DFT results

Formula  Symmetry  Case  Method  Remark  Result  expt.
Mo2O13P3  P21/c  -  r2SCAN+U  -  atomic volume 15.7 Å³/atom  -
Sr14Nb12O42N  P1  no spin  r²SCAN  -  volumetric mass density 5.55 g/cc; cohesive energy per atom 6.40 eV atom⁻¹; N(E_F) 0.061 per eV per atom  -
Nb2B3  Cmcm  (101) slab  r²SCAN  -  E_surf 2.71 J/m^2  -
Tl4GeS4  Cc  -  r²SCAN  -  atomic volume 28.7 Å³/atom  volume 27.51 Å³/atom (diffraction)
Lu2Dy3Se7  C2/m  -  r²SCAN  -  formation energy per atom -2.12 eV atom⁻¹  -
Ni13Co2  P-1  (2-10) slab  r²SCAN  on (2−10), O next to Co, H to Co and Ni  energy barrier for H2O dissociation from the molecularly adsorbed state (r²SCAN) 0.92 eV; r2SCAN activation energy for H2O dissociation from the gas phase 0.45 eV; E_TS(H2O dissociation, r²SCAN) 0.455 eV  -
Sn12CuSi16P3  P1  -  r²SCAN  -  formation energy per atom 0.13 eV atom⁻¹  -
Ca6Si2O  P21/c  interstitial H  the study of a defect (r2SCAN, against HSE06's band edges)  -  defect formation energy (DFE) with E_F at the center of the band gap, under defect-favoring growth conditions -0.08 eV  -
SnGaNi  F-43m  neutral nickel vacancy (V_Ni)  r²SCAN  -  ΔM_tot per vacancy 0.00 μB  -
Ga2ZnGeN4  I-42m  -  HSE06  -  HSE06 conduction-band complexity factor 1; effective mass m* of electrons along the axis of smallest mass from the HSE06 hybrid functional 0.20 m₀; effective mass m* of electrons along the axis of largest mass from the HSE06 hybrid functional 0.21 m₀; smallest HSE06-calculated vertical energy difference between the electron band and the next band near the CB edge 1.38 eV; assured electron complexity factor (HSE06) 1; assured electron density-of-states effective mass (HSE06) 0.20 m₀  -
AlBiSe3  Ama2  -  a calculation of effective masses (r2SCAN on HSE06+D3's structure, without spin-orbit coupling)  -  lightest principal electron mass 0.20 m₀; electron effective mass in the heaviest direction 0.88 m₀; electron DOS mass 0.48 m₀; vertical energy gap from the conduction band edge to the next band up 0.61 eV; minimum CB to CB+1 separation ΔE_min around the CBM 0.51 eV; magnitude of the exchange splitting of the conduction band edge 0.00 eV  -
VMo2O6  P42/mnm  (110) surface  r²SCAN  -  E_surf 0.92 J/m^2  -
NbCuO3F  P-1  (010) slab  r2SCAN+rVV10  -  ionisation energy I at the semilocal level 6.62 eV; EA (semi-local DFT) 5.49 eV  -
NiZn3Hg8Se12  P1  -  r2SCAN+rVV10  -  formation energy per atom -0.37 eV atom⁻¹  -
Co2Ge (dicobalt germanide)  Pnma  -  r²SCAN  -  net spin moment 0.57 μ_B/atom  -
V4O5F7  P1  -  HSE06  -  calculated energy band gap 2.04 eV  -
alpha-gallium oxide  -  (0001) slab  HSE06, as a correction to r2SCAN+rVV10  -  ionisation energy calculated with HSE06 7.75 eV; electron affinity (EA) from the HSE06 hybrid functional 3.05 eV  Ga2O3 (C2/m): electron affinity 4 eV (approximate)
PdLu3  Pnma  (010) slab  r²SCAN  -  work function 3.00 eV  -
michenerite (PdBiTe)  -  -  HSE06 with spin-orbit coupling  -  spin–orbit lowering of the HSE06 gap E_g 0.00 eV  -
Cr7BiBa8F40  P1  -  r2SCAN+U  -  volumetric mass density 5.04 g/cc; decomposition energy (negative if stable) 17 meV per atom  -
PdNiSi  P-62m  -  PBEsol  -  atomic volume 12.3 Å³/atom  -
AlZr2Si  Amm2  (001) slab, slab: large  learned potential, on a structure that it relaxed and DFT didn't  -  adsorption energy of CO predicted by a machine-learned interatomic potential on its own optimized structure, with no DFT optimization -1.87 eV  -
antiperovskite lithium oxybromide  Pm-3m  -  HSE06  -  calculated energy band gap 5.90 eV  -
CaMg2N2 (calcium magnesium nitride)  P-3m1  -  QSGW with the vertex  -  vertex-corrected QSGW band gap 4.00 eV; E_g^dir (QSGW + vertex) 4.00 eV  band gap 3.25 eV (powder, optical reflectance)
Ta8La7CaO8N16  P1  (010) slab  r²SCAN  -  E_surf 1.60 J/m^2  -
ZnMoN2  P63mc  -  HSE06  -  calculated E_g^dir 2.04 eV  -
SmRb3F6  P21/c  -  r2SCAN+rVV10  -  formation energy per atom -3.55 eV atom⁻¹  -
Ga2BiTe3  Immm  -  r2SCAN+rVV10  -  volumetric mass density 7.15 g/cc; decomposition energy (negative if stable) 169 meV per atom; cohesive energy per atom 2.87 eV atom⁻¹; N(E_F) 0.42 per eV per atom  -
hexagonal GST124  R-3m  (0001) slab  r2SCAN+U+rVV10  -  E_surf 0.16 J/m^2  -
V3B2  P4/mbm  boron self-interstitial (B_i)  r²SCAN  -  binding energy E_b of one inserted B atom -2.21 eV; ΔV on adding one B atom 8.6 Å³; net spin moment change of the simulation cell after inserting one boron atom 0.00 μB  -
GaCoFe3  Cm  (100) slab  r2SCAN+rVV10  -  E_surf 2.17 J/m^2  -
AlCuTeSe  I212121  -  r2SCAN+rVV10  -  net spin moment 0.00 μ_B/atom  -